Computed values

| crystal | symmetry | system | experimental value | functional | remark | result |
|---|---|---|---|---|---|---|
| tetragonal MoPt3Cu2 | #123 | +1% biaxial strain in the (001) plane | - | vdW-DF-C09 | - | D(E) averaged from about 0.2 eV below to about 0.2 eV above EF 0.622 states/eV per atom |
| rhombohedral Nb2Cr3Mo | #166 | - | - | SevenNet-0 (machine-learned potential) | - | formation energy -0.13 eV/atom |
| orthorhombic Ge2Si3 | #74 | +2% biaxial strain in the (010) plane | - | r²SCAN | doubtful | me* 0.27 m0 |
| tetragonal Ba3Lu2O6 | #139 | - | - | MACE-MPA-0 (machine-learned potential) | - | formation energy -3.17 eV/atom |
| monoclinic Pd4AuCuSn4 | #6 | - | - | BEEF-vdW | - | D(E) averaged from about 0.2 eV below to about 0.2 eV above EF 0.368 states/eV per atom |
| AlGaNAs | Pmm2 | - | - | HSE | - | D(E) averaged from about 0.4 eV below to about 0.4 eV above EF 0.062 states/eV per atom |
| Ga4Al3In3P4Sb6 | Cm | at 6 GPa | - | HSEsol | - | calculated band gap Eg 0.78 eV |
| L12 NbRu3 | #221 | - | - | r²SCAN | - | volume 14.6 A^3/atom |
| MoSe2 | P-6m2 | at 1.5 GPa | MoSe2 (1H monolayer, P63/mmc): electron mass = 0.8 m_e (monolayer, temperature dependence of Shubnikov-de Haas oscillation amplitude) | GGA-PBEsol | - | me* 0.59 m0 |
| TiSnS2Te2 | P-3m1 | - | - | rev-vdW-DF2 | doubtful: it relaxed to a cell whose proportions differ from the given one's by over 8% | formation energy -0.65 eV/atom |
| cubic niobium(II) sulfide (NbS) | #225 | - | - | DFT-LDA | - | formation energy -0.75 eV/atom |
| hexagonal MnNiGa | #194 | - | - | HSE | - | D(E) averaged from about 0.2 eV below to about 0.2 eV above EF 0.270 states/eV per atom; degree of spin polarisation around EF -14.69 %; maximum spin magnetic moment on a single atom 4.013 Bohr magnetons |
| LiLa2FeO6 | R-3 | -2% biaxial strain in the (11-20) plane | - | r²SCAN | not the ground state | maximum spin magnetic moment on a single atom 2.434 Bohr magnetons; strain energy 7.609 meV per atom; mean in-plane stress (negative in compression) -5.714 GPa |
| trigonal Ta2CrGe3C6 | #156 | on the lattice of Ta2TiGe3C6 | - | HSE | - | magnetic moment 0.23 Bohr magnetons per atom |
| hexagonal RbYbSe2 | #194 | - | - | r²SCAN | - | volume 29.5 A^3/atom |
| monoclinic Sb3AsSeS2 | #8 | - | - | optB88-vdW | - | formation energy -0.07 eV/atom |